Calculated properties

Task: estimate the HSE result for NbAgO3 (P4mm, No. 99).
Answer: theoretical Eg (direct) 3.16 eV
Experiment gives NbAgO3 (Pbcm) a band gap of 2.8 eV (polycrystal, UV-vis absorption).

Task: estimate the HSE result for LiSbO2 (C2/c, No. 15).
Answer: theoretical Eg (direct) 3.67 eV and theoretical E_gap with SO coupling 3.58 eV

Q: What does HSE give for Sn3HfO8 (Pmmm, No. 47)?
A: The theoretical Eg (direct) is 3.19 eV and the theoretical E_gap with SO coupling is 3.19 eV.

Task: estimate the HSE result for ZnSO4 (Pna2_1, No. 33).
Answer: theoretical Eg (direct) 6.28 eV, density 3.68 g/cm³ and formation energy ΔEcp relative to the most competing phases 21 meV per atom
As measured, ZnSO4 (zinkosite, Pnma) has a density of 3.883 g/cm³ (298 K).

Q: What does HSE give for ZnCd2MgTe4 (I-4, No. 82)?
A: The theoretical Eg (direct) is 2.08 eV.

Task: estimate the HSE result for Cd2TlLiTe4 (Pmn2_1, No. 31).
Answer: theoretical Eg (direct) 1.44 eV

Q: What does HSE give for AlLiS2 (P-4m2, No. 115)?
A: The theoretical Eg (direct) is 4.38 eV.

Task: estimate the HSE result for Ca3B2N4 (I2_13, No. 199).
Answer: theoretical Eg (direct) 3.38 eV, density 2.07 g/cm³ and formation energy ΔEcp relative to the most competing phases 125 meV per atom
Experiment gives Ca3B2N4 (β, cubic, Im-3m) a density of 2.511 g/cm³ (calculated from X-ray cell).

Task: estimate the r2SCAN+rVV10 result for AgRbSiTe3 (C2/m, No. 12).
Answer: theoretical Eg (direct) 1.26 eV

Q: What does HSE06+D3 give for WKCsS4 (Pnma, No. 62)?
A: The theoretical Eg (direct) is 2.69 eV, the theoretical E_gap with SO coupling is 2.69 eV, the density is 3.98 g/cm³ and the formation energy ΔEcp relative to the most competing phases is -1 meV per atom.

Task: estimate the HSE result for CdTe (P4/nmm, No. 129).
Answer: theoretical Eg (direct) 1.19 eV
Experimentally, CdTe (F-43m) has a band gap of 1.5 eV (bulk).

Q: What does r²SCAN give for gamma-AlNaO2?
A: The theoretical Eg (direct) is 4.45 eV.

Q: What does HSE give for TlLaSe2 (R-3m)?
A: The theoretical Eg (direct) is 2.72 eV and the theoretical E_gap with SO coupling is 2.17 eV.

Task: estimate the HSE result for Sn2CdHgLi4S8 (P1, No. 1).
Answer: theoretical Eg (direct) 2.93 eV and theoretical E_gap with SO coupling 2.92 eV

Q: What does HSE give for Co2O3 (Fddd, No. 70)?
A: The theoretical Eg (direct) is 2.79 eV.

Task: estimate the HSE result for (H3O)8NiSn3Cl24·32H2O (P-1, No. 2).
Answer: theoretical Eg (direct) 1.62 eV and theoretical E_gap with SO coupling 1.60 eV